Simulation summary

Task: estimate the DFT-PBEsol result for ZrPtSn (space group F-43m).
Answer: ΔE_f -1.05 eV per atom

Task: estimate the r²SCAN+U result for Zn3MoO4 (space group P42/mmc).
Answer: bulk modulus K 145 GPa

Task: estimate the DFT-r2SCAN result for Sr3Rh (space group C2/m).
Answer: phonon-limited resistivity at room temperature along the most conductive direction (r2SCAN) 17.42 micro-ohm cm, resistivity ratio of the least conductive to the most conductive direction at the r2SCAN level 1.73, phonon-limited resistivity at 77 K from the Ziman formula (r2SCAN) 4.99 micro-ohm cm, temperature coefficient of resistivity (TCR) due to electron-phonon scattering at room temperature, calculated with r2SCAN 0.340 % per K, Drude mean free time of electrons at room temperature from the r2SCAN functional 29.5 fs and plasma energy ħω_p (r2SCAN) 2.73 eV

Q: What does SCAN give for ZrTaNbON4 (space group Cmc21)?
A: The magnetization M is 0.00 μ_B/atom.

Task: estimate the r²SCAN+rVV10 result for the AgIn₅S₈(100) surface (space group No. 216).
Answer: specific surface energy 0.52 J/m²

Q: What does DFT-r2SCAN give for La₄Tl₃ (space group No. 139)?
A: The ΔE_f is -0.46 eV per atom.

Q: What does DFT-r2SCAN give for YAlN2 (space group P3121)?
A: The volume is 13.1 Å3/atom.

Q: What does a Pourbaix diagram (r²SCAN, with tabulated energies of ions and oxides) give for Pd₄ZnAl₃ (space group No. 139) (pH: 7)?
A: The Pourbaix decomposition energy at pH 7 and 0.6 V is 1.87 eV per atom, the proportion of atoms other than O and H forming aqueous or gaseous species at 0.6 V and pH 7 is 0.00 % and the volume of oxygen-bearing solid decomposition products relative to the original volume at 0.6 V and pH 7 is 1.0.